Simulation summary

CuCdAuSiTe4 (I-4, #82), temperature: 300
functional: r2SCAN+rVV10
r2SCAN-BTE phonon thermal conductivity at room temperature, maximised over all directions: 0.70 W/(m·K)
isotope-pure κ_ph at room temperature, averaged over directions (BTE, r2SCAN): 0.69 W/(m·K)
four-phonon (4ph) share of scattering among the phonons responsible for heat transport at room temperature from the Peierls–Boltzmann equation in r2SCAN: 30.4 %
cutoff MFP giving half of the total lattice thermal conductivity at room temperature by the BTE with the r2SCAN meta-GGA: 18.8 nm
lattice thermal conductivity κ_a at room temperature from r2SCAN BTE calculations: 0.70 W/(m·K)
phonon thermal conductivity along b at room temperature from r²SCAN Boltzmann transport calculations: 0.70 W/(m·K)

Be2PtS3 (P-4m2, #115), temperature: 300
functional: r²SCAN
r2SCAN-BTE phonon thermal conductivity at room temperature, maximised over all directions: 68.63 W/(m·K)
isotope-pure κ_ph at room temperature, averaged over directions (BTE, r2SCAN): 52.33 W/(m·K)
four-phonon (4ph) share of scattering among the phonons responsible for heat transport at room temperature from the Peierls–Boltzmann equation in r2SCAN: 4.6 %
cutoff MFP giving half of the total lattice thermal conductivity at room temperature by the BTE with the r2SCAN meta-GGA: 154.1 nm
lattice thermal conductivity κ_a at room temperature from r2SCAN BTE calculations: 68.63 W/(m·K)
phonon thermal conductivity along b at room temperature from r²SCAN Boltzmann transport calculations: 68.63 W/(m·K)

marcasite FeTe2 (Pnnm, #58), temperature: 300
functional: r²SCAN
r2SCAN-BTE phonon thermal conductivity at room temperature, maximised over all directions: 19.39 W/(m·K)
isotope-pure κ_ph at room temperature, averaged over directions (BTE, r2SCAN): 19.77 W/(m·K)
four-phonon (4ph) share of scattering among the phonons responsible for heat transport at room temperature from the Peierls–Boltzmann equation in r2SCAN: 3.0 %
cutoff MFP giving half of the total lattice thermal conductivity at room temperature by the BTE with the r2SCAN meta-GGA: 90.0 nm
lattice thermal conductivity κ_a at room temperature from r2SCAN BTE calculations: 19.39 W/(m·K)
phonon thermal conductivity along b at room temperature from r²SCAN Boltzmann transport calculations: 17.49 W/(m·K)
experimental value: thermal conductivity = 3.36 W/(m K) (polycrystal, 300 K, measured total)

BaLaGa3O7 (Cmm2, #35)
functional: r²SCAN
r2SCAN-BTE phonon thermal conductivity at room temperature, maximised over all directions: 1.97 W/(m·K)

Ca5Si2N6 (C2/m), temperature: 300
functional: r²SCAN
r2SCAN-BTE phonon thermal conductivity at room temperature, maximised over all directions: 2.61 W/(m·K)
four-phonon (4ph) share of scattering among the phonons responsible for heat transport at room temperature from the Peierls–Boltzmann equation in r2SCAN: 15.5 %
cutoff MFP giving half of the total lattice thermal conductivity at room temperature by the BTE with the r2SCAN meta-GGA: 3.1 nm

LaIn3S6 (P2_1/m, #11)
functional: r²SCAN
r2SCAN-BTE phonon thermal conductivity at room temperature, maximised over all directions: 1.79 W/(m·K)

P2O5 (C2/c), temperature: 300, grain: 20
functional: r²SCAN
r2SCAN-BTE phonon thermal conductivity at room temperature, maximised over all directions: 28.87 W/(m·K)
isotope-pure κ_ph at room temperature, averaged over directions (BTE, r2SCAN): 21.71 W/(m·K)
four-phonon (4ph) share of scattering among the phonons responsible for heat transport at room temperature from the Peierls–Boltzmann equation in r2SCAN: 8.6 %
cutoff MFP giving half of the total lattice thermal conductivity at room temperature by the BTE with the r2SCAN meta-GGA: 36.8 nm
lattice thermal conductivity κ_a at room temperature from r2SCAN BTE calculations: 16.89 W/(m·K)
phonon thermal conductivity along b at room temperature from r²SCAN Boltzmann transport calculations: 19.77 W/(m·K)

CsGa5Te8 (I-4m2, #119), temperature: 300
functional: r2SCAN+rVV10
r2SCAN-BTE phonon thermal conductivity at room temperature, maximised over all directions: 1.76 W/(m·K)
isotope-pure κ_ph at room temperature, averaged over directions (BTE, r2SCAN): 1.44 W/(m·K)
four-phonon (4ph) share of scattering among the phonons responsible for heat transport at room temperature from the Peierls–Boltzmann equation in r2SCAN: 17.4 %
cutoff MFP giving half of the total lattice thermal conductivity at room temperature by the BTE with the r2SCAN meta-GGA: 27.3 nm
lattice thermal conductivity κ_a at room temperature from r2SCAN BTE calculations: 1.25 W/(m·K)
phonon thermal conductivity along b at room temperature from r²SCAN Boltzmann transport calculations: 1.25 W/(m·K)

Bi3ScS6 (R-3, #148)
functional: r2SCAN+rVV10
r2SCAN-BTE phonon thermal conductivity at room temperature, maximised over all directions: 1.42 W/(m·K)

MgAlSiP3 (Cc, #9), temperature: 300
functional: r²SCAN
r2SCAN-BTE phonon thermal conductivity at room temperature, maximised over all directions: 30.82 W/(m·K)
isotope-pure κ_ph at room temperature, averaged over directions (BTE, r2SCAN): 29.50 W/(m·K)
four-phonon (4ph) share of scattering among the phonons responsible for heat transport at room temperature from the Peierls–Boltzmann equation in r2SCAN: 6.5 %
cutoff MFP giving half of the total lattice thermal conductivity at room temperature by the BTE with the r2SCAN meta-GGA: 211.8 nm
lattice thermal conductivity κ_a at room temperature from r2SCAN BTE calculations: 30.76 W/(m·K)
phonon thermal conductivity along b at room temperature from r²SCAN Boltzmann transport calculations: 28.01 W/(m·K)

Y2Sc2Te3Se2S2 (P2/m, #10)
functional: r²SCAN
r2SCAN-BTE phonon thermal conductivity at room temperature, maximised over all directions: 3.68 W/(m·K)

KCaVO4 (P-1, #2), temperature: 300
functional: r²SCAN
r2SCAN-BTE phonon thermal conductivity at room temperature, maximised over all directions: 1.44 W/(m·K)
isotope-pure κ_ph at room temperature, averaged over directions (BTE, r2SCAN): 1.05 W/(m·K)
four-phonon (4ph) share of scattering among the phonons responsible for heat transport at room temperature from the Peierls–Boltzmann equation in r2SCAN: 16.6 %
cutoff MFP giving half of the total lattice thermal conductivity at room temperature by the BTE with the r2SCAN meta-GGA: 6.3 nm
lattice thermal conductivity κ_a at room temperature from r2SCAN BTE calculations: 1.43 W/(m·K)
phonon thermal conductivity along b at room temperature from r²SCAN Boltzmann transport calculations: 0.90 W/(m·K)

AgCuGa2Te2Se2 (C2, #5)
functional: r2SCAN+rVV10
r2SCAN-BTE phonon thermal conductivity at room temperature, maximised over all directions: 2.51 W/(m·K)

Be2SiS4 (P-42m), temperature: 300
functional: r2SCAN+rVV10
r2SCAN-BTE phonon thermal conductivity at room temperature, maximised over all directions: 17.76 W/(m·K)
isotope-pure κ_ph at room temperature, averaged over directions (BTE, r2SCAN): 17.10 W/(m·K)
four-phonon (4ph) share of scattering among the phonons responsible for heat transport at room temperature from the Peierls–Boltzmann equation in r2SCAN: 6.2 %
cutoff MFP giving half of the total lattice thermal conductivity at room temperature by the BTE with the r2SCAN meta-GGA: 90.5 nm
lattice thermal conductivity κ_a at room temperature from r2SCAN BTE calculations: 17.76 W/(m·K)
phonon thermal conductivity along b at room temperature from r²SCAN Boltzmann transport calculations: 17.76 W/(m·K)

calcite-type AlBO3 (R-3c, #167), temperature: 300
functional: r²SCAN
r2SCAN-BTE phonon thermal conductivity at room temperature, maximised over all directions: 45.16 W/(m·K)
isotope-pure κ_ph at room temperature, averaged over directions (BTE, r2SCAN): 44.92 W/(m·K)
four-phonon (4ph) share of scattering among the phonons responsible for heat transport at room temperature from the Peierls–Boltzmann equation in r2SCAN: 3.3 %
cutoff MFP giving half of the total lattice thermal conductivity at room temperature by the BTE with the r2SCAN meta-GGA: 36.5 nm
lattice thermal conductivity κ_a at room temperature from r2SCAN BTE calculations: 45.16 W/(m·K)
phonon thermal conductivity along b at room temperature from r²SCAN Boltzmann transport calculations: 45.16 W/(m·K)

chalcopyrite MgSnSb2, temperature: 300
functional: r2SCAN+rVV10
r2SCAN-BTE phonon thermal conductivity at room temperature, maximised over all directions: 8.00 W/(m·K)
isotope-pure κ_ph at room temperature, averaged over directions (BTE, r2SCAN): 8.03 W/(m·K)
four-phonon (4ph) share of scattering among the phonons responsible for heat transport at room temperature from the Peierls–Boltzmann equation in r2SCAN: 18.6 %
cutoff MFP giving half of the total lattice thermal conductivity at room temperature by the BTE with the r2SCAN meta-GGA: 330.8 nm
lattice thermal conductivity κ_a at room temperature from r2SCAN BTE calculations: 7.87 W/(m·K)
phonon thermal conductivity along b at room temperature from r²SCAN Boltzmann transport calculations: 7.87 W/(m·K)

ZnO
functional: r²SCAN
r2SCAN-BTE phonon thermal conductivity at room temperature, maximised over all directions: 53.28 W/(m·K)

Ge2SiO6 (P4_2/mnm, #136), temperature: 300, grain: 20
functional: r²SCAN
r2SCAN-BTE phonon thermal conductivity at room temperature, maximised over all directions: 42.00 W/(m·K)
isotope-pure κ_ph at room temperature, averaged over directions (BTE, r2SCAN): 38.16 W/(m·K)
four-phonon (4ph) share of scattering among the phonons responsible for heat transport at room temperature from the Peierls–Boltzmann equation in r2SCAN: 1.9 %
cutoff MFP giving half of the total lattice thermal conductivity at room temperature by the BTE with the r2SCAN meta-GGA: 89.6 nm
lattice thermal conductivity κ_a at room temperature from r2SCAN BTE calculations: 33.65 W/(m·K)
phonon thermal conductivity along b at room temperature from r²SCAN Boltzmann transport calculations: 33.65 W/(m·K)

LiCuBeSiS4 (I-4, #82), temperature: 300
functional: r²SCAN
r2SCAN-BTE phonon thermal conductivity at room temperature, maximised over all directions: 7.83 W/(m·K)
isotope-pure κ_ph at room temperature, averaged over directions (BTE, r2SCAN): 7.55 W/(m·K)
four-phonon (4ph) share of scattering among the phonons responsible for heat transport at room temperature from the Peierls–Boltzmann equation in r2SCAN: 8.2 %
cutoff MFP giving half of the total lattice thermal conductivity at room temperature by the BTE with the r2SCAN meta-GGA: 139.6 nm
lattice thermal conductivity κ_a at room temperature from r2SCAN BTE calculations: 7.31 W/(m·K)
phonon thermal conductivity along b at room temperature from r²SCAN Boltzmann transport calculations: 7.31 W/(m·K)

Cs3BaZrSbTe3 (P2_1/c, #14), temperature: 300
functional: r²SCAN
r2SCAN-BTE phonon thermal conductivity at room temperature, maximised over all directions: 0.21 W/(m·K)
isotope-pure κ_ph at room temperature, averaged over directions (BTE, r2SCAN): 0.19 W/(m·K)
four-phonon (4ph) share of scattering among the phonons responsible for heat transport at room temperature from the Peierls–Boltzmann equation in r2SCAN: 21.1 %
cutoff MFP giving half of the total lattice thermal conductivity at room temperature by the BTE with the r2SCAN meta-GGA: 2.8 nm
lattice thermal conductivity κ_a at room temperature from r2SCAN BTE calculations: 0.21 W/(m·K)
phonon thermal conductivity along b at room temperature from r²SCAN Boltzmann transport calculations: 0.17 W/(m·K)

ScRh(BO3)2 (R-3, #148), temperature: 300
functional: r²SCAN
r2SCAN-BTE phonon thermal conductivity at room temperature, maximised over all directions: 29.08 W/(m·K)
isotope-pure κ_ph at room temperature, averaged over directions (BTE, r2SCAN): 26.27 W/(m·K)
four-phonon (4ph) share of scattering among the phonons responsible for heat transport at room temperature from the Peierls–Boltzmann equation in r2SCAN: 2.8 %
cutoff MFP giving half of the total lattice thermal conductivity at room temperature by the BTE with the r2SCAN meta-GGA: 71.4 nm
lattice thermal conductivity κ_a at room temperature from r2SCAN BTE calculations: 29.08 W/(m·K)
phonon thermal conductivity along b at room temperature from r²SCAN Boltzmann transport calculations: 29.08 W/(m·K)

In4P2Te3 (Imm2, #44), temperature: 300
functional: r2SCAN+rVV10
r2SCAN-BTE phonon thermal conductivity at room temperature, maximised over all directions: 5.97 W/(m·K)
isotope-pure κ_ph at room temperature, averaged over directions (BTE, r2SCAN): 3.65 W/(m·K)
four-phonon (4ph) share of scattering among the phonons responsible for heat transport at room temperature from the Peierls–Boltzmann equation in r2SCAN: 22.8 %
cutoff MFP giving half of the total lattice thermal conductivity at room temperature by the BTE with the r2SCAN meta-GGA: 37.4 nm
lattice thermal conductivity κ_a at room temperature from r2SCAN BTE calculations: 5.97 W/(m·K)
phonon thermal conductivity along b at room temperature from r²SCAN Boltzmann transport calculations: 2.10 W/(m·K)

Ca3La7Ce3N13 (R3, #146), temperature: 300
functional: r²SCAN
r2SCAN-BTE phonon thermal conductivity at room temperature, maximised over all directions: 2.07 W/(m·K)
isotope-pure κ_ph at room temperature, averaged over directions (BTE, r2SCAN): 2.07 W/(m·K)
four-phonon (4ph) share of scattering among the phonons responsible for heat transport at room temperature from the Peierls–Boltzmann equation in r2SCAN: 10.5 %
cutoff MFP giving half of the total lattice thermal conductivity at room temperature by the BTE with the r2SCAN meta-GGA: 32.3 nm
lattice thermal conductivity κ_a at room temperature from r2SCAN BTE calculations: 2.07 W/(m·K)
phonon thermal conductivity along b at room temperature from r²SCAN Boltzmann transport calculations: 2.07 W/(m·K)

MgIn2SnAs4 (I-42m, #121)
functional: r2SCAN+rVV10
r2SCAN-BTE phonon thermal conductivity at room temperature, maximised over all directions: 12.66 W/(m·K)